First-principles data

Fe2SrNaO6 (P4/mmm) by r2SCAN → cell volume per atom 10.7 Å³ per atom
ScS2 (Pa-3) by PBE → cell volume per atom 20.5 Å³ per atom
SnRbClF2 (Cmc2_1) by HSE06 → cell volume per atom 28.7 Å³ per atom
YTiGe (P4/nmm) by r2SCAN → cell volume per atom 21.1 Å³ per atom [expt.: volume = 20.85 Å³/atom (diffraction)]
CuRbF4 (I4/mcm) by r2SCAN → cell volume per atom 17.1 Å³ per atom
Sn2TlKS6 (P1) by r2SCAN+rVV10 → cell volume per atom 27.6 Å³ per atom
CoNaK2F6 (Immm) by r2SCAN+U → cell volume per atom 14.0 Å³ per atom
Ir6Zr2B (Fm-3m) by PBE → cell volume per atom 14.8 Å³ per atom
BaTe (barium telluride) (P6_3/mmc) by PBE → cell volume per atom 44.4 Å³ per atom [expt.: BaTe (Fm-3m): volume = 42.62 Å³/atom (diffraction)]
CrSr2O4Cl (Pbcm) by r2SCAN+U → cell volume per atom 17.4 Å³ per atom
Cd2AgTlSe4 (I-4) by r2SCAN+rVV10 → cell volume per atom 28.6 Å³ per atom
BeLa3O (Pm-3m) by r2SCAN → cell volume per atom 24.8 Å³ per atom
YAs2P3 (P21/m) by r2SCAN → cell volume per atom 22.1 Å³ per atom
CoTl3Cl5 (I4/mcm) by r2SCAN+U+rVV10 → cell volume per atom 27.2 Å³ per atom [expt.: volume = 28.62 Å³/atom (diffraction)]
antiperovskite rubidium auride oxide (Pm-3m) by r2SCAN → cell volume per atom 33.4 Å³ per atom [expt.: volume = 33.29 Å³/atom (diffraction)]
LiTi3O2N2 (C2/m) by r2SCAN → cell volume per atom 9.1 Å³ per atom